compound & space group & case & method & remark & result & measured \\
\hline
SrSiO3 & Pm-3m & -1.5% uniaxial strain along [110] & r2SCAN+rVV10 & - & strain energy E_s 3.224 meV atom⁻¹; uniaxial stress σ (positive in tension) -6.667 GPa & - \\
gallium mononitride (GaN) & - & under +3% shear between [0001] and [11̄00] & r2SCAN & - & calculated VBM–CBM gap 2.2 eV & unstrained GaN (wurtzite, P63mc): band gap 3.45 eV (298 K) \\
NbMoSeTe₃ & P3m1 & - & LDA & doubtful: a missing or small moment may come from starting with too little spin, or none & maximum site-projected spin moment 0.000 μ_B & - \\
Ba₂Zn₄Bi₃P & C222 & +3% biaxial strain parallel to (001) & SOGGA & doubtful & electronic density of states near the Fermi level (within about 0.2 eV) 0.241 states/eV per atom; strain energy E_s 12.76 meV atom⁻¹ & - \\
Cu2HgSnS2Se2 & Fmm2 & - & PBEsol & - & B_0 68 GPa & - \\
Mo₃Mn & Cmmm & - & LDA & - & magnetic moment per atom 0.4 Bohr magnetons per atom & - \\
wurtzite BeO & P63mc & +2.4% uniaxial strain along [1-100] & TASK & - & calculated minimum direct energy gap 9.700 eV & unstrained BeO (P63mc): band gap 10.6 eV \\
ordered InP₀.₈Sb₀.₂ & I4̄m2 & - & PBEsol & - & mean atomic volume 27 Å3/atom & - \\
Ba₂MgS₂Br₂ & I4/mmm & +2% biaxial strain parallel to (100) & HLE17 & - & calculated VBM–CBM gap 3.1 eV & - \\
Hf2RuZn & P4/mmm & - & PBEsol & - & electronic density of states near the Fermi level (within about 0.2 eV) 0.388 states/eV per atom; average electron speed at the Fermi level 3.529 10⁵ m/s; Voigt–Reuss–Hill shear modulus 70.89 GPa; Young's modulus E in the Hill approximation 185.3 GPa; elastic constant C11 265.0 GPa; elastic constant C12 113.8 GPa & - \\
ordered Ba₀.₇₅Sr₀.₂₅C₂ & C2 & under +5.4% shear between [100] and [010] & r2SCAN & without LO-TO splitting & highest phonon wavenumber at q = 0 (without LO–TO splitting) 1911 1/cm & - \\
cubic Laves phase ZrNi₂ & - & - & MACE-MPA-0 (machine-learned potential) & - & mean atomic volume 14 Å3/atom & volume 13.84 Å³/atom (diffraction) \\
Ga₂Te₂S₃ & C2/m & - & r2SCAN+D3(BJ) & doubtful: the cell and its end members may not have kept one structure & energy relative to the composition-weighted average of Ga₂Te₅ and Ga₂S₅ in their C2/m forms -4.235 meV atom⁻¹ & - \\
RbTaF₃ & Pm3̄m & -1.5% biaxial strain parallel to (001) & HSE06 & without LO-TO splitting & highest phonon wavenumber at q = 0 (without LO–TO splitting) 458 1/cm & - \\
VFe & Pm3̄m & - & PBEsol+SOC & - & magnetic moment per atom 0.4 Bohr magnetons per atom & saturation moment per atom 0.49 μB (CuZn type, 0 K, ordered state) \\
Cs₂N₃Br & P4/mbm & - & PET-OMat-S (machine-learned potential) & - & Voigt–Reuss–Hill shear modulus 7.10 GPa; Young's modulus E in the Hill approximation 18.17 GPa; elastic constant C11 24.23 GPa; elastic constant C12 13.35 GPa; elastic constant C13 4.22 GPa; elastic constant C33 32.15 GPa & - \\
ZnY2GeO6 & R-3 & - & PET-OMat-S (machine-learned potential) & - & mean atomic volume 12 Å3/atom & - \\
double perovskite cesium sodium yttrium fluoride & - & - & HSE12 & - & calculated VBM–CBM gap 9.7 eV & - \\
CaOBr & C2/m & - & MACE-MPA-0+D3(BJ) (machine-learned potential) & - & formation energy per atom -2.3 eV atom⁻¹ & - \\
PbSnSe₂ & R3m & - & SevenNet-0 (machine-learned potential) & without LO-TO splitting & highest phonon wavenumber at q = 0 (without LO–TO splitting) 143 1/cm & - \\
HfAgSn & P6₃mc & - & r2SCAN & - & mean atomic volume 20 Å3/atom & - \\
In2B3P4As & R3m & - & r2SCAN & - & electronic density of states near the Fermi level (within about 0.2 eV) 0.081 states/eV per atom & - \\
Mg2CdHgZnSe5 & Cm & - & r2SCAN & - & B_0 52 GPa & - \\
RbAlPH & P6₃mc & - & M05-2X & - & calculated VBM–CBM gap 4.9 eV & - \\
Pd5Ag3 & Cmmm & +1.6% uniaxial strain along [010] & PBEsol & - & lowest optical phonon frequency at Γ (imaginary shown as negative) 93.65 1/cm & - \\
WPdPt & Cmcm & - & PBEsol & - & mean atomic volume 15 Å3/atom & - \\
AgSc₂In & Pmmm & - & MS2 & - & mean atomic volume 21 Å3/atom & - \\
MgIrGa & I4mm & (001) biaxial strain, ε_∥ = +2%, ε_⊥ = 0 & HSE06 & - & lowest optical phonon frequency at Γ (imaginary shown as negative) 157.0 1/cm & - \\
K2NiF4-type calcium orthosilicate & - & (100) biaxial strain, ε_∥ = +2%, ε_⊥ = 0 & BEEF-vdW & without LO-TO splitting & highest phonon wavenumber at q = 0 (without LO–TO splitting) 669 1/cm & - \\
SbN9 & R-3 & at 8 GPa & PET-OMat-S+D3(BJ) (machine-learned potential) & without LO-TO splitting & highest phonon wavenumber at q = 0 (without LO–TO splitting) 2290 1/cm & - \\
Mg₂CdP₂ & P3m1 & - & MN15 & - & calculated minimum direct energy gap 3.139 eV & - \\
V3Al & Pm-3n & - & HSE12 & doubtful & mean atomic volume 13 Å3/atom & - \\